{"formula": "SrCu2NiF8", "sg": "P2/m", "xc": "PBEsol", "remark": "not the ground state", "density [g/cm³]": 4.639, "mean distance to the nearest neighbour [Å]": 2.021, "lattice constant a [Å]": 4.760, "lattice constant b [Å]": 6.668, "lattice constant c [Å]": 4.802, "β of the conventional cell [°]": 92.70}
{"formula": "Ca3TiAl2O9", "sg": "P-3m1", "xc": "MACE-MPA-0 (machine-learned potential)", "energy of formation [eV per atom]": -2.93}
{"formula": "HgI (mercury(I) iodide)", "sg": "I4/mmm", "experimental value": "volume = 34.92 Å³/atom (150 K, diffraction)", "xc": "rev-vdW-DF2", "volume [Å³ per atom]": 35.5}
{"formula": "LuAlC", "sg": "Cmcm", "xc": "PBEsol", "energy of formation [eV per atom]": -0.49}
{"formula": "InAg2Sb", "sg": "P4/mmm", "xc": "rSCAN", "remark": "doubtful: it includes the strain energy of another functional's geometry", "energy of formation [eV per atom]": 0.17}
{"formula": "Ru9Pt", "sg": "P-6m2", "xc": "PBEsol", "volume [Å³ per atom]": 13.5}
{"formula": "Mg4Au3In", "sg": "P4/mmm", "xc": "PBEsol", "energy of formation [eV per atom]": -0.46}
{"formula": "LaFe4Al8", "sg": "I4/mmm", "case": "at 5 GPa", "xc": "PBEsol", "volume [Å³ per atom]": 14.2}